[revPBE] DyTiSi (P4/nmm, #129): density of states within about 0.2 eV of the Fermi energy = 5.618 states/eV per atom, degree of spin polarisation around EF = -81.22 %, largest atomic spin magnetic moment = 4.805 Bohr magnetons [measured: ordered moment 9.4 μB (for Dy, 2 K, neutron powder diffraction)]
[DFT (r2SCAN)] Zr2V3W4Mo (Cmm2, #35), uniaxial strain ε = +2% along [010]: density of states within about 0.2 eV of the Fermi energy = 0.900 states/eV per atom, strain energy Es = 3.962 meV/atom, σ (uniaxial, tension positive) = 4.295 GPa
[DFT (PBEsol)] CdZn2SSe2 (Cm, #8), uniaxial strain ε = -1% along [100]: strain energy Es = 0.558 meV/atom, σ (uniaxial, tension positive) = -0.765 GPa
[DFT (r2SCAN)] AlCl3 (aluminium trichloride), nanosheet, +3% equibiaxial in-plane strain: strain energy Es = 9.104 meV/atom, mean in-plane 2D stress (positive = tensile) = 1.615 N/m
[DFT (PBEsol)] zincblende zinc monosulfide (F-43m, #216), ε_biax = -1% in the (111) plane: volume = 19 Å^3/atom [measured: unstrained ZnS (F-43m): volume 19.09 Å³/atom (diffraction)]
[DFT (PBE)] Zn4ZrSb2As2 (P4/mmm, #123), ε_biax = +3% in the (001) plane: density of states within about 0.2 eV of the Fermi energy = 0.300 states/eV per atom, average in-plane normal stress (+ tensile, − compressive) = 2.631 GPa
[DFT (LDA)] rock-salt LiCl (Fm-3m), +1% biaxial strain in the (110) plane: wavenumber of the lowest-lying optical phonon at the Brillouin zone centre (negative if imaginary) = 205.1 cm⁻¹
[DFT (PBE)] CsCaClI2 (P4/mmm): density ρ = 3.581 g/cc, average nearest-neighbour interatomic distance = 3.168 Å, a-axis lattice constant = 6.312 Å, lattice parameter c = 5.379 Å, mean bond length between the Ca site and its 6 nearest neighbours = 3.001 Å
[PET-OMat-S (machine-learned potential)] Ba2NbTiO6 (P4/mmm), +5.4% shear strain between [100] and [001]: strain energy Es = 11.99 meV/atom, shear stress = 5.187 GPa
[optB86b-vdW] CoCd (P-6m2), on the lattice of CoZn: theoretical bandgap = 0.0 eV
[DFT (PBE)] SnSe (stannous selenide), nanosheet: E_vac − E_CBM = 3.4 eV
[DFT (PBEsol)] L12 Pt3Zn (Pm-3m), on the lattice of Pt3Ag: wavenumber of the lowest-lying optical phonon at the Brillouin zone centre (negative if imaginary) = 98.25 cm⁻¹
[DFT (PBE)] LaSc3N4 (Cmmm, #65), Imma ordering, 42% unlike pairs: density ρ = 5.139 g/cc, average nearest-neighbour interatomic distance = 2.320 Å, a-axis lattice constant = 6.733 Å, b = 9.488 Å, lattice parameter c = 3.336 Å
[GFN1-xTB (tight binding)] zincblende gallium mononitride: modulus of rigidity (Hill average) = 54.50 GPa, Young's modulus (Voigt–Reuss–Hill average) = 137.8 GPa, c11 = 147.6 GPa, c12 = 72.42 GPa, c44 = 69.91 GPa [measured: C11 285 GPa (4.7 K, picosecond acoustics); GaN (F-43m): Young's modulus 293 GPa (film, Berkovich nanoindentation), C12 149 GPa (film, 515 nm, 295 K, surface Brillouin scattering), C44 157.7 GPa (film, 515 nm, 295 K, surface Brillouin scattering); GaN (P63mc): shear modulus 123 GPa (isotropic average of measured elastic constants)]
[PET-OMat-S (machine-learned potential)] RbAgAu6S4 (Cm, #8), uniaxial strain ε = -2% along [010]: volume = 27 Å^3/atom
[DFT (PBE)] Mg6GeZnSe8 (C2/m, #12): volume = 21 Å^3/atom
[MACE-MPA-0 (machine-learned potential)] PbTiTe3 (Amm2, #38) (remark: doubtful: it relaxed to a cell whose proportions differ from the given one's by over 8%; without LO-TO splitting): highest-frequency Γ mode without LO–TO splitting = 216 cm⁻¹
[PBE+D3(BJ)] Mo2Re2S5Se3 (Pm), +0.8% uniaxial strain along [010]: density of states within about 0.4 eV of the Fermi energy = 0.441 states/eV per atom, strain energy Es = 0.567 meV/atom, σ (uniaxial, tension positive) = 1.148 GPa
[MACE-MPA-0 (machine-learned potential)] TaC (tantalum(IV) carbide) (P-6m2, #187), in the MoC lattice: modulus of rigidity (Hill average) = 136.7 GPa, Young's modulus (Voigt–Reuss–Hill average) = 379.5 GPa, c11 = 786.7 GPa, c12 = 549.4 GPa, c13 = 376.7 GPa, c33 = 897.9 GPa [measured: unstrained TaC (Fm-3m): shear modulus 221 GPa, Young's modulus 579 GPa]
[revPBE] SnPtSe4, nanosheet: E_vac − E_CBM = 4.5 eV
[PET-OMat-S (machine-learned potential)] ScCr2 (P63/mmc): modulus of rigidity (Hill average) = 30.22 GPa, Young's modulus (Voigt–Reuss–Hill average) = 84.15 GPa, c11 = 187.0 GPa, c12 = 104.2 GPa, c13 = 99.34 GPa, c33 = 194.0 GPa
[optB88-vdW] B1 potassium fluoride, at 4 gigapascals (remark: doubtful): directional harmonic mean hole mass ⟨1/mh*⟩⁻¹ = 2.463 m₀
[PET-OMAD-S (machine-learned potential)] InGa2P3 (R3, #146): volume = 22 Å^3/atom
[DFT (r2SCAN)] ordered Mg0.5Cd0.5GaAlO4 (Imm2, #44), uniaxial strain ε = -2% along [100]: a-axis lattice constant = 5.741 Å, b = 5.974 Å, lattice parameter c = 8.494 Å, density ρ = 5.223 g/cc, average nearest-neighbour interatomic distance = 1.947 Å, shortest O nearest-neighbour distance = 1.900 Å
[DFT (PBEsol)] CdCo3O4 (Pm-3m, #221) (remark: not the ground state): total magnetic moment per atom = 1.1 μB per atom
[DFT (r2SCAN)] Ni2Ge (dinickel germanide) (P63/mmc, #194), (0001) plane strained biaxially by +2%, remaining dimensions unchanged: density of states within about 0.2 eV of the Fermi energy = 0.629 states/eV per atom
[DFT (PBE)] NbWS2Se2, nanosheet, +3% equibiaxial in-plane strain: density of states within about 0.2 eV of the Fermi energy = 0.466 states/eV per atom, strain energy Es = 22.58 meV/atom, mean in-plane 2D stress (positive = tensile) = 3.770 N/m
[hybrid DFT (HSE06)] Ge2MoCrTe6, nanosheet, in-plane uniaxial ε = +1%, ⊥ shortest lattice translation: largest atomic spin magnetic moment = 3.381 Bohr magnetons
[PET-OMat-S (machine-learned potential)] ordered NaAgSe0.5Te0.5 (P4mm, #99): modulus of rigidity (Hill average) = 13.89 GPa, Young's modulus (Voigt–Reuss–Hill average) = 36.43 GPa, c11 = 58.85 GPa, c12 = 11.95 GPa, c13 = 24.14 GPa, c33 = 52.34 GPa
[PET-OMat-S (machine-learned potential)] YScB2O6 (R-3, #148), ε_biax = +1% in the (0001) plane: strain energy Es = 1.956 meV/atom, average in-plane normal stress (+ tensile, − compressive) = 2.781 GPa
[MACE-MPA-0 (machine-learned potential)] ilmenite cadmium metatitanate (R-3, #148): volume = 12 Å^3/atom [measured: volume 11.85 Å³/atom (diffraction)]
[DFT (PBE)] α-cristobalite silicon(IV) oxide (P41212, #92): electron band mass = 0.57 m₀ [measured: SiO2 (amorphous): electron mass 0.5 m_e (film, tunnelling effective mass, thermally grown thin oxide, Fowler-Nordheim tunnelling)]